Simulation summary

| Compound | Symmetry | System | experiment | Functional | Remark | Result |
|---|---|---|---|---|---|---|
| Al2PAs | Ima2 | - | - | PBEsol | - | volume 21.7 Å³ per atom |
| HfNbTi2O8 | Cm | +1.6% biaxial strain in the (100) plane, other dimensions held | - | r2SCAN | doubtful | density of states within about 0.4 eV of the Fermi level 0.287 states/eV per atom |
| moissanite-6H (SiC) | - | +2% (10-10) biaxial strain | unstrained SiC (6-layer polytype, P63mc): volume 10.36 Å³/atom (diffraction) | PBE | - | volume 10.8 Å³ per atom |
| ScInO3 | R3c | - | - | MACE-MPA-0 (machine-learned potential) | - | elastic constant C44 70.88 GPa; Poisson's ratio (Hill average) 0.308; longitudinal speed of sound in a polycrystal 6.857 km/s; transverse speed of sound in a polycrystal 3.614 km/s; elastic Debye temperature 516.6 K |
| PdNiSi<sub>2</sub> | Pmc2<sub>1</sub> | - | - | PBEsol | - | energy of formation -0.60 eV per atom |
| Rb<sub>2</sub>Te | Fm-3m | in the unit cell of Rb<sub>2</sub>Se | - | PBEsol | - | mean distance to the nearest neighbour 3.445 Å; mean distance from the Te site to its 8 nearest neighbours 3.445 Å |
| TiSi<sub>2</sub>O<sub>6</sub> | C222 | at 12 GPa | - | PBE | - | lattice constant a 5.026 Å; lattice constant b 8.941 Å; lattice constant c 5.812 Å; density 2.543 g/cm³; mean distance to the nearest neighbour 1.625 Å; shortest distance from O to its first shell of neighbours 1.599 Å |
| Ge<sub>2</sub>SSe | Pmn2<sub>1</sub> | -1.6% (010) biaxial strain | unstrained Ge2SSe (alloy, Pnma): band gap 1.38 eV (polarised absorption and photoreflectance) | PBE0@PBE | - | theoretical band gap 1.56 eV |
| InAlO<sub>3</sub> | Pm-3m | in the unit cell of LaAlO<sub>3</sub> | - | PBEsol | - | mean distance to the nearest neighbour 2.043 Å; mean distance from the In site to its 12 nearest neighbours 2.669 Å |
| cubic PbHfO<sub>3</sub> | - | optimization started from an orthorhombic Pmmm cell | PbHfO3 (Pbam): volume 14.12 Å³/atom (diffraction) | PBE | - | volume 14.5 Å³ per atom |
| shandite Ni<sub>3</sub>Pb<sub>2</sub>S<sub>2</sub> | - | +1% (0001) biaxial strain | - | AM05+U | - | energy relative to the unstrained cell 0.875 meV/atom; mean in-plane stress, positive in tension 1.126 GPa |
| Mn6AuGaC2 | P4/mmm | - | - | PW91 | - | net moment 1.48 μB per atom |
| cotunnite-type CaH<sub>2</sub> | - | biaxially strained by -2.4% in the (010) plane, cell otherwise fixed | - | PBE+D3(BJ) | doubtful: the result may have an error that comes from the set-up or the analysis | mean electron mass 0.73 electron masses |
| AlNbO<sub>4</sub> | Cmmm | uniaxial [001] strain of +3%, laterally clamped | - | LDA | without LO-TO splitting | top optical phonon 816 cm⁻¹ |
| alpha-WC | - | -1.5% (0001) biaxial strain | unstrained WC (P-6m2): volume 10.38 Å³/atom (diffraction) | r2SCAN | - | volume 10.1 Å³ per atom |
| Ru<sub>3</sub>Ga<sub>4</sub> | C2/m | +0.5% (100) biaxial strain | - | r2SCAN | - | density of states within about 0.2 eV of the Fermi level 0.701 states/eV per atom |
| PbSi<sub>5</sub>C<sub>3</sub>Ge<sub>3</sub> | P3m1 | - | - | PBEsol | - | energy of formation 0.14 eV per atom |
| Cu<sub>3</sub>V<sub>2</sub>Sb<sub>4</sub> | P6<sub>3</sub>/mmc | -0.75% axial strain in the [1-100] direction | - | r2SCAN | - | mean transverse strain 0.198 % |
| TiWAl<sub>6</sub> | P4/mmm | -1.6% (001) biaxial strain | - | PET-OMAD-S (machine-learned potential) | - | lowest optical phonon at the zone centre (negative if imaginary) 122.5 cm⁻¹ |
| Cu<sub>2</sub>O | Pn-3m | -1.5% axial strain in the [001] direction | unstrained Cu2O (Pn-3m): highest zone-centre phonon 79 meV (Γ4- (Γ15-) mode) | MACE-MPA-0+D3(BJ) (machine-learned potential) | without LO-TO splitting | top optical phonon 636 cm⁻¹ |
| Sr<sub>2</sub>HfTiO<sub>6</sub> | Pmm2 | +1.5% (001) biaxial strain | - | r2SCAN | - | energy relative to the unstrained cell 6.461 meV/atom; mean in-plane stress, positive in tension 5.426 GPa |
| CoPd<sub>2</sub>Ni | Cmmm | - | - | PBE | - | density 10.33 g/cm³; mean distance to the nearest neighbour 2.642 Å; lattice constant a 5.397 Å; lattice constant b 7.320 Å; lattice constant c 2.690 Å; mean distance from the Pd site to its 12 nearest neighbours 2.659 Å |
| CdAs2O6 | P-31m | +1.5% biaxial strain in the (0001) plane | - | PET-MAD-S 1.6+D3(BJ) (machine-learned potential) | - | energy relative to the unstrained cell 6.509 meV/atom; mean in-plane stress, positive in tension 6.231 GPa |
| Ti3Ta2NbC6 | P3m1 | +0.8% biaxial strain in the (0001) plane | - | PBEsol | - | volume 10.6 Å³ per atom |